Computed values

Ba2HfNbC2ON (Pmma) / r²SCAN / magnetic moment 0.00 μ_B/atom
ZrGa2Ge (Cmcm) / r²SCAN / volume per atom 17.6 A^3/atom
monoclinic TaW2ReS8 (#8) / vdW-DF3-opt2 / magnetic moment 0.00 μ_B/atom
tetragonal tellurium dioxide (TeO2) (#88) / GGA-PBEsol / modulus of rigidity 24 GPa / elastic modulus 60 GPa [experimental value: TeO2 (P41212): Young's modulus = 45 GPa; TeO2 (paratellurite, P41212): shear modulus = 19 GPa (298 K, isotropic average)]
rhombohedral Mg3Hf4N8 (#166) / r²SCAN / modulus of rigidity 104 GPa / elastic modulus 258 GPa
Ag2WO4 (Pnnm) / HSE / calculated direct gap Eg^dir 2.92 eV [experimental value: Ag2WO4 (Fd-3m): band gap = 3.21 eV (powder, diffuse reflectance)]
Fe8TiO14 (R3) / r2SCAN+U / mass per unit volume 5.04 g/cc / formation energy with respect to competing phases 23 meV/atom
orthorhombic CaGdLuO4 (#62) / HSE / calculated band gap 4.95 eV
hexagonal Zr4Pb3CN (#186) / r²SCAN / calculated band gap 0.00 eV
tetragonal Tl4TiO4 (#82) / r2SCAN+rVV10 / volume per atom 20.6 A^3/atom
Ga2GeO5 (Pnma) / r²SCAN / magnetic moment 0.00 μ_B/atom
monoclinic CsGaTe2 (#15) / r2SCAN+rVV10 / mass per unit volume 4.79 g/cc / formation energy with respect to competing phases 30 meV/atom / E_coh per atom 3.07 eV atom⁻¹
rhombohedral Ag3InF6 (#148) / r2SCAN+rVV10 / incompressibility 36 GPa
orthorhombic CsBaTa3Ru8In2Sn5 (#25) / r2SCAN+rVV10 / E_form -0.35 eV atom⁻¹
monoclinic KBiTe2 (#15) / HSE06 with spin-orbit coupling / calculated band gap 1.11 eV
tetragonal V2RuPd (#129), (0 0 1) surface plane / r²SCAN / work function φ 4.66 eV
tetragonal Nb3Cu2Tl2 (#123) / r²SCAN / mass per unit volume 10.04 g/cc / formation energy with respect to competing phases 131 meV/atom / E_coh per atom 4.34 eV atom⁻¹ / electronic density of states at the Fermi level N(EF) 0.58 per eV per atom
HfTi4N5 (R-3m) / r²SCAN / incompressibility 280 GPa
triclinic Hf3Zr5O15 (#1) / r²SCAN / modulus of rigidity 88 GPa / elastic modulus 225 GPa
hexagonal CaNi4B (#191), face: (0 0 1) / r2SCAN, with faces that a learned potential relaxed and DFT didn't / formation energy of a 5 nm nanoparticle from MLIP-relaxed slabs (no DFT relaxation) -0.092 eV atom⁻¹
Co2Ni3P3 (I4/mmm) / r²SCAN / mass per unit volume 6.48 g/cc / formation energy with respect to competing phases 31 meV/atom / E_coh per atom 4.68 eV atom⁻¹ / electronic density of states at the Fermi level N(EF) 0.63 per eV per atom
Li8MgAl10O20 (P-1) / r²SCAN / modulus of rigidity 115 GPa / elastic modulus 278 GPa
hexagonal CoRu7 (#187) / r²SCAN / incompressibility 313 GPa
cubic Lu2AgGa (#225), (1 1 0) surface plane / r²SCAN / surface energy 1.24 J/m²
monoclinic GeSi15C16 (#6) / HSE06+D3 / E_form -0.31 eV atom⁻¹
Zn9C8H12Cl18 (C2) / r²SCAN / magnetic moment 0.00 μ_B/atom
triclinic AgCr2F7 (#2) / r²SCAN / incompressibility 69 GPa
cubic beryllium oxide (BeO) (#225), (3 3 1) surface plane / r²SCAN / surface energy 0.26 J/m²
tetragonal HgBeTe2 (#115) / r²SCAN / magnetic moment 0.00 μ_B/atom
orthorhombic gallium oxide (Ga2O3) (#62) / HSE / calculated band gap 4.27 eV [experimental value: Ga2O3 (C2/m): band gap = 4.9 eV (direct)]
orthorhombic CaYSc4O8 (#31) / r²SCAN / magnetic moment 0.00 μ_B/atom
tetragonal CsScTe4 (#125) / r2SCAN+rVV10 / E_form -0.99 eV atom⁻¹